Simulation summary

Crystal & Case & Functional & Volume per atom [Å³ per atom] & measured \\
\hline
scheelite-type hafnium germanate & under uniaxial strain of -1.5% in the [100] direction & DFT-PBE & 10.5 & unstrained HfGeO4 (I41/a): volume = 10.34 Å³/atom (diffraction) \\